{"compound": "SrIn2SnO6", "space_group": "R-3", "system": "+0.5% biaxial strain in the (0001) plane", "method": "HSE06", "computed smallest valence-to-conduction band gap at the same k-point [eV]": 3.926, "strain energy per atom [meV per atom]": 0.647, "mean in-plane stress (negative in compression) [GPa]": 1.529}
{"compound": "ScAl6GaN8", "space_group": "P3m1", "method": "MN15-L", "computed smallest valence-to-conduction band gap at the same k-point [eV]": 3.509}
{"compound": "Pb4AtI7", "space_group": "Cm", "method": "HSE06", "computed smallest valence-to-conduction band gap at the same k-point [eV]": 2.832}
{"compound": "C3H5N9", "space_group": "P-1", "method": "HISS", "computed smallest valence-to-conduction band gap at the same k-point [eV]": 5.348, "orientationally averaged effective hole mass (harmonic average) [m_0]": 5.068}
{"compound": "Mg3Hg4Se7", "space_group": "R3m", "method": "HLE16", "computed smallest valence-to-conduction band gap at the same k-point [eV]": 0.639}
{"compound": "Bi4SSeTe4", "space_group": "R3m", "system": "-2% uniaxial strain along [11-20]", "method": "HSE06", "computed smallest valence-to-conduction band gap at the same k-point [eV]": 0.510}
{"compound": "LuZrNO2", "space_group": "I212121", "system": "at a pressure of 8 GPa", "method": "MS1", "computed smallest valence-to-conduction band gap at the same k-point [eV]": 3.158}
{"compound": "TiSnPtS6", "space_group": "P3m1", "system": "+1.6% biaxial strain parallel to (0001)", "method": "rSCAN", "computed smallest valence-to-conduction band gap at the same k-point [eV]": 0.467}
{"compound": "AlGa2N3", "space_group": "Cmc21", "system": "-4.5% uniaxial strain along [001], other dimensions held", "method": "GLLB-SC", "computed smallest valence-to-conduction band gap at the same k-point [eV]": 4.511, "observed": "AlGa2N3 (alloy, P63mc): band gap = 4.09 eV (film, photoluminescence peak)"}
{"compound": "KLiTlAs", "space_group": "R3m", "method": "MN12-SX", "computed smallest valence-to-conduction band gap at the same k-point [eV]": 1.105}
{"compound": "mercury(II) molybdate", "space_group": "P2/c", "method": "B3PW91", "computed smallest valence-to-conduction band gap at the same k-point [eV]": 3.587, "optical transition energy (median) [eV]": 6.857}
{"compound": "PbMgSSe", "space_group": "R3m", "method": "r2SCAN", "computed smallest valence-to-conduction band gap at the same k-point [eV]": 1.361}